Simulation summary

- NiMg₂P (Amm2): r²SCAN V/N 16.1 A^3/atom
- AcI₂Br (Cmcm): r2SCAN+rVV10 V/N 39.4 A^3/atom
- Ni₄MgCa₂Ge₃ (P4̄m2): r²SCAN V/N 16.6 A^3/atom
- Al₂InRbBr₈ (R3̄): r2SCAN+rVV10 V/N 33.9 A^3/atom
- GaNi₂La (Pmma): r²SCAN V/N 17.7 A^3/atom
- Ce₄Si₂O₇Se₃ (I4₁/amd): r²SCAN V/N 17.0 A^3/atom
- Y₃CaTe₄ (Cmmm): r2SCAN+rVV10 V/N 29.4 A^3/atom
- SnCr₃Na₃S₈ (R3̄m): r²SCAN V/N 19.5 A^3/atom
- PuH₂Cl (R3̄m): r2SCAN+rVV10 V/N 15.3 A^3/atom
- C₂₄H₂₄N₂O₂ (P1̄): r2SCAN+rVV10 V/N 9.0 A^3/atom
- PuBa₂RbI₈ (P2/m): r2SCAN+U V/N 52.8 A^3/atom
- Zn₂IrHf₃ (P3̄m1): r²SCAN V/N 17.6 A^3/atom
- CdMg₃Ac₄ (P4/mmm): r²SCAN V/N 34.9 A^3/atom
- In₅IrCe (P4/mmm): r²SCAN V/N 23.7 A^3/atom
- NaSCN (sodium thiocyanate) (Pnma): r²SCAN V/N 18.8 A^3/atom [experiment: volume 19.36 Å³/atom (diffraction)]
- Hg₃SbBr (R3̄c): r2SCAN+rVV10 V/N 31.9 A^3/atom